{"compound": "YAgAu2", "space_group": "I4/mmm, tetragonal", "method": "DFT (PBEsol)", "ν_H": 0.427}
{"compound": "β-Si3N4", "space_group": "P63/m", "system": "+3.38% shear strain between [0001] and [1-100]", "method": "DFT (PBEsol)", "elastic strain energy [meV/atom]": 3.601, "tangential stress [GPa]": 3.259}
{"compound": "ZrIrAuZn", "space_group": "I-4m2, tetragonal", "method": "DFT (PBEsol)", "remark": "without LO-TO splitting", "ω_max(Γ) [1/cm]": 224}
{"compound": "2H-ScCuO2", "space_group": "P6_3/mmc, hexagonal", "system": "+1.12% shear strain between [0001] and [11-20]", "method": "DFT (PBEsol)", "calculated minimum direct band gap [eV]": 2.345, "experiment": "unstrained ScCuO2 (3-layer polytype, R-3m): optical gap = 3.88 eV (powder, UV-vis absorption spectra)"}
{"compound": "RbNa2P", "space_group": "Fm-3m, cubic", "method": "r2SCAN meta-GGA", "direction-averaged hole mass m_h (harmonic mean) [m0]": 0.394}
{"compound": "InGaAsBi", "space_group": "P3m1, trigonal", "method": "HSE12s", "remark": "without LO-TO splitting", "ω_max(Γ) [1/cm]": 239}
{"compound": "ScInZnSe3", "space_group": "Cmcm", "method": "r2SCAN meta-GGA", "first-shell Se bond distance (max.) [Å]": 2.781}
{"compound": "MnP-type PtSi", "system": "-2% uniaxial strain along [001]", "method": "HSE06 hybrid DFT", "D(E) averaged from about 0.2 eV below to about 0.2 eV above E_F [states/eV per atom]": 0.176, "elastic strain energy [meV/atom]": 3.404, "longitudinal stress in uniaxial tension (+) or compression (−) [GPa]": -3.920}
{"compound": "LN-type ZnSnO3", "system": "+4.5% uniaxial strain along [1-100]", "method": "r2SCAN meta-GGA", "mean lateral strain ε_lat [%]": -1.424}
{"compound": "Y4Zr", "space_group": "I4/m, tetragonal", "method": "DFT (PBEsol)", "D(E) averaged from about 0.2 eV below to about 0.2 eV above E_F [states/eV per atom]": 1.300, "direction-averaged Drude plasma frequency [eV]": 3.462, "ħω_p,ab [eV]": 3.588, "Drude plasma frequency for light polarized along c [eV]": 3.197, "ρ × λ (directional average) [10⁻¹⁶ Ω m²]": 13.94, "in-plane ρλ product [10⁻¹⁶ Ω m²]": 13.01}
{"compound": "Cs2PoBrCl5", "space_group": "I4mm", "method": "r²SCAN+D3(BJ)-ATM", "volume per atom [Å³ per atom]": 33.4}
{"compound": "BaAuGe", "space_group": "P-6m2, hexagonal", "method": "DFT (PBEsol)", "remark": "doubtful: two programs disagree under PBEsol", "electrical resistivity at 300 K [micro-ohm cm]": 97.2}
{"compound": "Nb3MoRu2", "space_group": "Cmmm, orthorhombic", "system": "-0.75% biaxial strain in the (001) plane", "method": "LAK", "D(E) averaged from about 0.2 eV below to about 0.2 eV above E_F [states/eV per atom]": 0.624}
{"compound": "Mg2CdHgZnTe5", "space_group": "Cm, monoclinic", "method": "DFT (PBEsol)", "direction-averaged hole mass m_h (harmonic mean) [m0]": 0.219, "modulus of rigidity (Hill average) [GPa]": 14.22, "Young's modulus (Voigt–Reuss–Hill average) [GPa]": 38.20, "ν_H": 0.343, "longitudinal wave velocity of the polycrystalline aggregate [km/s]": 3.309}
{"compound": "HfNbRuZn", "space_group": "I4/mmm", "method": "HISS", "calculated band-gap energy [eV]": 0.00}
{"compound": "Ga5P4Sb", "space_group": "I-4m2, tetragonal", "system": "on the lattice of Ga5As4Sb", "method": "r2SCAN meta-GGA", "calculated band-gap energy [eV]": 0.66}